| crystal | symmetry | functional | remark | ω_max(Γ) [cm-1] | experiment |
|---|---|---|---|---|---|
| AgITe | C2/m | PBEsol | without LO-TO splitting | 169 | - |
| CrGa₂Ir | Fm3̄m | PET-OMat-S (machine-learned potential) | without LO-TO splitting | 213 | - |
| BrF₂NaSn | P2₁/m | PBEsol | without LO-TO splitting | 398 | - |
| Rh₂Sn₂Sr | P4/nmm | PET-OMAD-S (machine-learned potential) | without LO-TO splitting | 222 | - |
| AlAsSeZn | R3m | PBEsol | without LO-TO splitting | 364 | - |
| Ca₂IrSr | Cmcm | PBEsol | without LO-TO splitting | 215 | - |
| MoNiTi₄ | P4/mmm | EAM (force field) | without LO-TO splitting | 280 | - |
| Ba₂GeO₂Te₂ | P2₁/m | PBEsol | without LO-TO splitting | 632 | - |
| Cs2HgBr | Cmcm | PBEsol | without LO-TO splitting | 79 | - |
| Fr₂I₅Na₃ | C2/m | PET-MAD-S 1.6 (machine-learned potential) | without LO-TO splitting | 155 | - |
| CdSe₄TeZn₄ | R3m | PET-MAD-S 1.6 (machine-learned potential) | without LO-TO splitting | 233 | - |
| barium aluminum sulfide | I422 | PBEsol | without LO-TO splitting | 505 | - |
| zinc orthosilicate | I4̄2m | MACE-MPA-0 (machine-learned potential) | without LO-TO splitting | 855 | - |
| Cs₂Cu₂SSe | Amm2 | PET-OMat-S (machine-learned potential) | without LO-TO splitting | 389 | - |
| Ag₂Au₃CuIn₂ | Cm | PBEsol | without LO-TO splitting | 192 | - |
| AlAsCa₂Ge | P2₁/m | SevenNet-0 (machine-learned potential) | without LO-TO splitting | 284 | - |
| PdV₂ | P4/nmm | PBEsol | without LO-TO splitting | 331 | - |
| AlAsB₂P₂ | C2 | PET-MAD-S 1.6 (machine-learned potential) | without LO-TO splitting | 707 | - |
| Hg₄MgSe₅ | I4̄m2 | PET-MAD-S 1.6+D3(BJ) (machine-learned potential) | without LO-TO splitting | 290 | - |
| CoCu₂Ni₃ | Pmn2₁ | PET-OMat-S (machine-learned potential) | without LO-TO splitting | 287 | - |
| InPdPtY | F4̄3m | PBEsol | without LO-TO splitting | 179 | - |
| Bi₂CaSn₂ | Cmcm | PET-MAD-S 1.6 (machine-learned potential) | doubtful: it relaxed to a cell whose proportions differ from the given one's by over 8%; without LO-TO splitting | 176 | - |
| Fe₆Ge₂P | P6̄2m | MACE-MPA-0 (machine-learned potential) | without LO-TO splitting | 352 | - |
| CoTi₄Zn₃ | P4/mmm | PBEsol | without LO-TO splitting | 297 | - |
| In₃Mg₃NiRh₂ | P6̄2m | SevenNet-l3i5 (machine-learned potential) | without LO-TO splitting | 226 | - |
| Co₃Ni₂Pt | I4₁/amd | EAM (force field) | without LO-TO splitting | 300 | - |
| FeGaV | I4mm | MACE-MPA-0 (machine-learned potential) | without LO-TO splitting | 270 | - |
| Cd2ZnSeTe2 | Cm | MACE-MPA-0 (machine-learned potential) | without LO-TO splitting | 187 | - |
| AlGa₄P₃Sb₂ | Cm | PET-OMat-S (machine-learned potential) | without LO-TO splitting | 406 | - |
| Hf₅MgN₆ | C2/m | PET-OMAD-S (machine-learned potential) | without LO-TO splitting | 570 | - |
| Co₄Ni₄Pt₅ | I4/m | EAM (force field) | without LO-TO splitting | 258 | - |
| scandium orthovanadate | P2/c | PET-OMat-S (machine-learned potential) | without LO-TO splitting | 798 | ScVO4 (I41/a): highest zone-centre phonon = 826.1 cm⁻¹ (powder, Raman) |